Within r2SCAN+U, VBaF₅ (space group P2₁2₁2₁, no. 19) is found to have an atomic volume of 14.3 Å³ per atom.

FeCo₂O₄ (space group Imma, no. 74) was studied in r2SCAN+U, where its atomic volume equals 10.1 Å³ per atom.

Within r2SCAN, In₂Sr₂BaO₆ (space group I4/mmm, no. 139) is found to have an atomic volume of 16.5 Å³ per atom.

K4Na2Si6O15 (space group C2/c) was studied in r2SCAN, where its atomic volume equals 15.0 Å³ per atom. Experimentally, it has a volume of 14.72 Å³/atom (150 K, diffraction).

RuCuLa₂O₆ (space group C2/m, no. 12) was studied in r2SCAN, where its atomic volume equals 12.5 Å³ per atom.

Within r2SCAN, ZnMnN (space group R3m) is found to have an atomic volume of 11.8 Å³ per atom.

SnPdRhSrSb (space group P4/nmm, no. 129) was studied in r2SCAN, where its atomic volume equals 22.5 Å³ per atom.

Within r2SCAN+rVV10, InLaK₂Br₆ (space group P2₁/c, no. 14) is found to have an atomic volume of 36.1 Å³ per atom.

In₂Ir₃V (space group P4/mmm, no. 123) was studied in r2SCAN, where its atomic volume equals 15.8 Å³ per atom.

Within r2SCAN, Ni₅Mg₄Sb₄ (space group R3m, no. 160) is found to have an atomic volume of 17.1 Å³ per atom.

Within r2SCAN, CuFrF₃ (space group P4/mbm, no. 127) is found to have an atomic volume of 17.5 Å³ per atom.

Within r2SCAN+rVV10, AcMgRbBr₆ (space group P3̄1c, no. 163) is found to have an atomic volume of 37.7 Å³ per atom.

Within r2SCAN+U+rVV10, MnV5I12 (space group C2/m) is found to have an atomic volume of 32.9 Å³ per atom.

Within r2SCAN, ZnAuAgY (space group F4̄3m, no. 216) is found to have an atomic volume of 19.4 Å³ per atom.

Tl2GeIBr3 (space group I4mm) was studied in r2SCAN+rVV10, where its atomic volume equals 34.8 Å³ per atom.

Tl2ZnSnBr6 (space group R-3) was studied in r2SCAN+rVV10, where its atomic volume equals 31.3 Å³ per atom.